Calculations on PbMn6GeC2 (P4/mmm) with MACE-MPA-0 (machine-learned potential) yield a formation energy of -0.04 eV per atom.

Calculations on Cd4SSeTe2 (Pm) (-2.4% biaxial strain in the (001) plane) with PBEsol yield an energy relative to the unstrained cell of 7.608 meV/atom and a mean in-plane stress, positive in tension of -1.560 GPa.

Calculations on AuAlF4 (Cmmm) with GW (G0W0@PBE) yield a theoretical smallest direct gap of 3.220 eV.

Calculations on the Mn-Fe-Co compound MnFeCo6 (P4/mmm) with MEAM (force field) yield a shear modulus (Hill average) of 76.62 GPa, a Young's modulus (Hill average) of 203.9 GPa, an elastic constant C11 of 325.8 GPa, an elastic constant C12 of 111.2 GPa, an elastic constant C13 of 166.9 GPa and an elastic constant C33 of 264.1 GPa.

With PET-MAD-S 1.6 (machine-learned potential), we obtain for the Au-Ag-In compound Au3Ag3In2 (Pmm2) a volume of 18.9 Å³ per atom.

With PBEsol, we obtain for the Ti-Fe-Pt-Ni compound TiFePt2Ni4 (Pmmm) a magnetic moment of 0.63 μB per atom.

In experiments on unstrained PbGeO3 (phase not stated), the density is 6.54 g/cm³ (single crystal). With LDA, we obtain for PbGeO3 (lead metagermanate) (Cm) (-2% [100] uniaxial strain) a lattice constant a of 13.34 Å, a lattice constant b of 2.970 Å, a lattice constant c of 7.236 Å, a density of 7.745 g/cm³, a mean distance to the nearest neighbour of 1.908 Å and a shortest distance from O to its first shell of neighbours of 1.734 Å.

Measurements on BN (F-43m) find a static permittivity of 7.1 (300 K, infrared reflectivity). With r2SCAN, we obtain for BN (F-43m) a static dielectric constant of 6.9.